Calculated properties

[LDA] Sn₅C₄Ge (R3m, No. 160), at 20 GPa: cell volume per atom = 15.0 Å³ per atom
[PET-OMat-S (machine-learned potential)] Na9Si4 (Cmcm): cell volume per atom = 24.3 Å³ per atom
[PBE] gallium nitride: cell volume per atom = 11.9 Å³ per atom; vs experimental value: volume = 11.52 Å³/atom (diffraction)
[MACE-MPA-0 (machine-learned potential)] K₂TaSbO₆ (Fm-3m, No. 225): cell volume per atom = 13.0 Å³ per atom
[PET-OMat-S (machine-learned potential)] Ga₂Al₄NAs₅ (P3m1, No. 156): cell volume per atom = 21.3 Å³ per atom
[MACE-MPA-0+D3(BJ) (machine-learned potential)] MgZn4O5 (R3m): cell volume per atom = 12.1 Å³ per atom
[PET-OMat-S (machine-learned potential)] Ni₄BC (I422, No. 97): cell volume per atom = 8.7 Å³ per atom
[PET-OMat-S (machine-learned potential)] Ge₂Ga₂Te₅ (Cm, No. 8): cell volume per atom = 29.3 Å³ per atom
[LDA] molybdenum mononitride (P6₃/mmc, No. 194): cell volume per atom = 9.6 Å³ per atom; vs experimental value: MoN (P63mc): volume = 10.01 Å³/atom (diffraction)
[PBEsol] Pd₃Fe (C2/m, No. 12): cell volume per atom = 14.0 Å³ per atom
[MACE-MPA-0 (machine-learned potential)] InCu₇O₄ (P2/m, No. 10), +2% uniaxial strain along [001]: cell volume per atom = 14.3 Å³ per atom
[MACE-MPA-0 (machine-learned potential)] indium vanadate (I4₁/a, No. 88): cell volume per atom = 11.5 Å³ per atom; vs experimental value: InVO4 (Cmcm): volume = 13.53 Å³/atom (diffraction)
[PET-MAD-S 1.6 (machine-learned potential)] Si₂GeSn (R3m, No. 160): cell volume per atom = 24.1 Å³ per atom
[PBE] D022 tantalum trialuminide (I4/mmm, No. 139): cell volume per atom = 15.9 Å³ per atom; vs experimental value: volume = 15.75 Å³/atom (293 K, diffraction)
[PET-OMat-S+D3(BJ) (machine-learned potential)] GaAlSb2 (P3m1): cell volume per atom = 29.0 Å³ per atom
[LDA] HfTiN₂ (P4/mmm, No. 123): cell volume per atom = 10.2 Å³ per atom